PBEsol gives Rh2O3(II)-type Fe2O3 (biaxial ε_∥ = -1.5%, (100) plane) (remark: doubtful) a volume per atom of 8.0 Å³ per atom. In the lab, unstrained Fe2O3 (R-3c) shows a volume of 10.09 Å³/atom (diffraction).
rev-vdW-DF2 predicts that C6N4 (P2_1/c) (biaxial ε_∥ = +1.6%, (010) plane) has a volume per atom of 15.3 Å³ per atom.
r2SCAN gives Ta7Ni (Im-3m) (biaxial ε_∥ = +2.25%, (110) plane) a volume per atom of 17.4 Å³ per atom.
PET-OMat-S+D3(BJ) (machine-learned potential) gives Br (I-43m) a volume per atom of 53.1 Å³ per atom. Experimentally, Br (Cmce) has a volume of 32.25 Å³/atom (80 K, diffraction).
r2SCAN predicts that Ba3Y2MoO9 (P-3m1) has a volume per atom of 15.5 Å³ per atom.
PET-OMAD-S (machine-learned potential) predicts that IrPt2Si4 (C2/m) has a volume per atom of 15.2 Å³ per atom.
r2SCAN gives Pt7Ni5 (Pmm2) (biaxial ε_∥ = -1%, (010) plane) (remark: doubtful) a volume per atom of 13.5 Å³ per atom.
PET-OMat-S (machine-learned potential) predicts that In4CuO7 (C2/m) (at 4 GPa) has a volume per atom of 13.6 Å³ per atom.
PET-OMat-S (machine-learned potential) gives KZnCoH6 (P312) (at 20 GPa) a volume per atom of 7.4 Å³ per atom.
BEEF-vdW predicts that HfZrCoSi2 (I-4m2) has a volume per atom of 16.7 Å³ per atom.
rVV10 predicts that Nb4Se3S5 (P3m1) has a volume per atom of 21.0 Å³ per atom.
HSE06 predicts that Mg6S5Se (C2/m) has a volume per atom of 17.9 Å³ per atom.